In6S7 (P2_1/m) (-0.75% biaxial strain parallel to (010)) was studied in DFT (r2SCAN), where its unit-cell parameter a equals 9.099 angstrom, its b equals 3.927 angstrom, its c-axis lattice parameter equals 17.25 angstrom, its volumetric mass density equals 5.031 g/cc, its mean distance to the closest neighbouring atom equals 2.600 angstrom and its minimum first-shell distance around In equals 2.525 angstrom. Experimentally, In6S7 (P21/m) has a = 9.09, b = 3.887 Å (crystal structure determination, on the paper's own axes).
Ag7Ni (C2/m) was studied in DFT (r2SCAN), where its elastic Debye temperature θD equals 227.7 K.
Within GFN1-xTB (tight binding), GeSi5 (P2/c) (+3% biaxial strain parallel to (001)) is found to have a calculated electronic band gap of 0.19 eV.
Within DFT (PBEsol), Ga2STe2 (Imm2) is found to have a hole conductivity effective mass (directional harmonic mean) of 0.303 m₀, a G_VRH of 18.21 GPa, a polycrystalline Young's modulus (Hill) of 44.54 GPa, a Hill-averaged Poisson ratio of 0.223 and a longitudinal sound velocity vl (polycrystalline) of 3.171 km/s.